Calculated properties

Calculations on HfNa2Si2O7 [P-1] with r2SCAN+rVV10 yield an atomic volume of 12 Å3/atom. In experiments on it, the volume is 12.39 Å³/atom (293 K, diffraction).

Calculations on intermetallic Y3Pt2Zn3 [Cmcm] with r2SCAN yield a net spin moment of 0.0 μB/atom.

Calculations on an Al15InAg16Se8S24(1-32) slab [P1] with r2SCAN yield a surface energy σ of 0.5 J m-2.

Calculations on barium copper antimonide (BaCu2Sb2) [P4/nmm] with r2SCAN+rVV10 yield a formation enthalpy of -0.6 eV/atom.

With r2SCAN, we obtain for a Ti5Si3B(21-31) slab [P63/mcm] a surface energy σ of 2.4 J m-2.

Calculations on intermetallic Ag6ZnIn3 [P21/m] with r2SCAN yield a net spin moment of 0.0 μB/atom.

With PBE0, we obtain for calcium titanium fluoride (CaTi2F10) [C2/m] a calculated lowest direct bandgap of 7.42 eV, a mass density of 2.50 g/cm3 and a decomposition energy ΔE_d (compound minus competing phases) of 31 meV atom⁻¹.

Calculations on Na on Zn's site in MgZn3S4 [P-43m] with r2SCAN, against HSE06's band edges yield an acceptor transition level relative to the valence band maximum of 0.64 eV and a trap depth of the deepest defect level, relative to the nearest band edge of 0.64 eV.